Computed values

FeGa (P4/mmm) by r2SCAN => atomic volume 12.9 Å3/atom; vs lab value: FeGa (R-3m): volume 13.33 Å³/atom (diffraction)
VCu (P4/mmm) by r2SCAN => total magnetic moment per atom 0.00 μB/atom
MoF₃ (molybdenum trifluoride) (Cmcm) by r2SCAN+U => shear modulus μ 19 GPa, Young's modulus of elasticity 46 GPa
Ta₂MoC₂ (Immm) by r2SCAN => formation energy from the elements -0.48 eV/atom
BiSbF (C2/m) by r2SCAN+rVV10 => atomic volume 24.4 Å3/atom
HoMnPS (P4/nmm) by r2SCAN+rVV10 => density 5.91 g/cm3, E_compound − E_competing phases 161 meV atom⁻¹, DOS(EF) 0.13 per eV per atom
Sr₂HfZn (Pmma) by r2SCAN => density 4.70 g/cm3, E_compound − E_competing phases 1 meV atom⁻¹, crystal binding energy relative to isolated atoms 2.98 eV/atom, DOS(EF) 1.01 per eV per atom
RuSiO₅ (P1) by r2SCAN+rVV10 => calculated energy gap 0.25 eV